Simulation summary

We ran MS2 on HfHgNSb [P3m1, No. 156] and found that its calculated band gap is 0.0 eV.
Experiment gives SiO2 (P41212) a formation enthalpy of -215.95 kcal/mol (β-cristobalite, 298 K, low-temperature form, below 523 K). We ran TPSS on α-cristobalite silica [P4₁2₁2, No. 92] (remark: doubtful: it includes the strain energy of another functional's geometry) and found that its formation energy is -2.9 eV/atom.
We ran SevenNet-l3i5 (machine-learned potential) on zinc metastannate (ZnSnO₃) [R32, No. 155] (started as R32) and found that its bulk modulus is 151 GPa.
When Fe₃GaN [Pm3̄m, No. 221] is calculated with PET-OMat-S (machine-learned potential), the volume is 10 Å³/atom.
When GeSi4C5 [Cm] (+3% biaxial strain in the (100) plane) is calculated with GGA-PBE, the density of states within about 0.2 eV of the Fermi level is 0.085 states/eV per atom.
We ran GGA-PBE on Mo6IrAu [Pm-3] (+2% biaxial strain in the (110) plane) and found that its volume is 16 Å³/atom.
We ran GGA-PBE on lithium thiogallate (LiGaS₂) [R3̄m, No. 166] and found that its electron effective mass is 0.45 m_e.
Experiment gives ZrTe2 (P-3m1) a formation enthalpy of -294.1 kJ/mol, or -1.016 eV/atom (powder, 298.15 K, fluorine combustion calorimetry). We ran r2SCAN+rVV10 on zirconium ditelluride (ZrTe₂) [P3̄m1, No. 164] and found that its formation energy is -1.1 eV/atom.
We ran PET-OMat-S (machine-learned potential) on Al₂C₃Zr₅ [R3̄m, No. 166] and found that its shear modulus (Hill average) is 92.57 GPa, its Young's modulus (Hill average) is 224.4 GPa, its elastic constant C11 is 265.7 GPa, its elastic constant C12 is 76.45 GPa, its elastic constant C13 is 59.33 GPa and its elastic constant C33 is 249.3 GPa.
When CSi11 [Cm] is calculated with GGA-PBEsol, the density of states within about 0.4 eV of the Fermi level is 0.092 states/eV per atom.
We ran GGA-PBEsol on Cs2CdS2O6 [R-3m] (at 1.5 GPa) and found that its volume is 17 Å³/atom.
We ran PET-MAD-S 1.6 (machine-learned potential) on GePbSi₆ [P3m1, No. 156] and found that its shear modulus (Hill average) is 41.65 GPa, its Young's modulus (Hill average) is 104.6 GPa, its elastic constant C11 is 128.8 GPa, its elastic constant C12 is 45.51 GPa, its elastic constant C13 is 34.50 GPa and its elastic constant C33 is 158.0 GPa.
When MgNaP [P6₃mc, No. 186] (+0.75% biaxial strain in the (0001) plane) is calculated with DFT-LDA (remark: doubtful), the mean electronic relative permittivity is 7.515 and the long-wavelength refractive index (mean over directions) is 2.741.
We ran GGA-PBEsol on Cd₂O₆SnTi [R3, No. 146] (-2% biaxial strain in the (0001) plane) (remark: doubtful) and found that its energy relative to the unstrained cell is 9.962 meV/atom.
We ran WC on PbSn [R3̄m, No. 166] (started as R3m) and found that its volume is 30 Å³/atom.
We ran GLLB-SC on β-Ge3N4 [P63/m] and found that its calculated smallest direct gap is 3.637 eV.
We ran SevenNet-0 (machine-learned potential) on Pd2Si [P63/mmc] (remark: without LO-TO splitting) and found that its highest zone-center phonon is 264 cm-1.
We ran r²SCAN on marcasite-type osmium diphosphide (+2% uniaxial strain along [100], other dimensions held) (remark: without LO-TO splitting) and found that its highest zone-center phonon is 525 cm-1.
We ran GGA-PBEsol on GeSc₂Se₂Te₂ [I4̄m2, No. 119] (-1.6% biaxial strain in the (001) plane) and found that its volume is 25 Å³/atom.
We ran rev-vdW-DF2 on VSnPtSe6 [P3m1] (+2% biaxial strain in the (0001) plane, other dimensions held) and found that its mean distance to the nearest neighbour is 2.616 Å, its shortest distance from Pt to its first shell of neighbours is 2.540 Å and its longest distance from Pt to its first shell of neighbours is 2.544 Å.
When In₈S₃Se₄Te [P3m1, No. 156] is calculated with PBE+D3(BJ), the formation energy is -0.5 eV/atom.
We ran DFT-LDA on Co2RuPd2Si5 [P4mm] and found that its density of states within about 0.2 eV of the Fermi level is 0.524 states/eV per atom.
When GeN₂Sn [R3̄m, No. 166] is calculated with SevenNet-l3i5 (machine-learned potential), the lowest optical phonon at the zone centre (negative if imaginary) is -107.9 cm⁻¹.
When HgO₂Zn [Cmmm, No. 65] (+2.4% uniaxial strain along [100]) is calculated with DFT-LDA, the energy relative to the unstrained cell is 1.565 meV/atom and the uniaxial stress, positive in tension is 1.599 GPa.